Compound & Symmetry & System & Functional & Work function [eV] & lab value \\
\hline
TbFe6Ge4 & R-3m & (10-11) surface & DFT (r2SCAN) & 3.5 & - \\
elemental gallium (Ga) & Pnnm & (101)-oriented surface & DFT (PBEsol) & 4.2 & Ga (Cmce): work function 4.2 eV \\
(110) Tc$_4$VTi surface & P4/mmm & - & DFT (PBEsol) & 4.6 & - \\
(11$\bar{2}$0) MgSi$_9$C$_9$ surface & P3m1 & - & DFT (PBEsol) & 5.1 & - \\
(110) CuPtNiFe surface & Pmmm & - & DFT (r2SCAN) & 4.6 & - \\
Ni3Be2Si & P-3m1 & (11-20) surface, no spin & DFT (r2SCAN) & 5.1 & - \\
(10$\bar{1}$1) W$_2$ZrN$_4$ surface & P$\bar{3}$1m & - & DFT (r2SCAN) & 3.5 & - \\
(111) Ga$_7$Rh$_3$ surface & Im$\bar{3}$m & - & DFT (r2SCAN) & 4.4 & - \\
tin ditelluride (SnTe$_2$) & P$\bar{3}$m1 & (10$\bar{1}$2)-oriented surface & r2SCAN+rVV10 & 4.9 & - \\
MnFe6Co2 & C2/m & (401) surface & DFT (r2SCAN) & 4.8 & - \\
(113) Al$_2$GaMg surface & P4/mmm & - & r2SCAN+rVV10 & 4.0 & - \\
Ca4GaSe3 & Cmcm & (111) surface & DFT (r2SCAN) & 3.0 & - \\
(111) WTi surface & Fd$\bar{3}$m & - & DFT (PBEsol) & 3.2 & - \\
(110) cubic antiperovskite Sr$_3$SiO surface & - & - & r2SCAN+rVV10 & 1.9 & - \\
Ca2MgPd2 & Immm & (013) surface & DFT (r2SCAN) & 3.2 & - \\
(010) GaNbSi surface & Fdd2 & - & DFT (r2SCAN) & 3.8 & - \\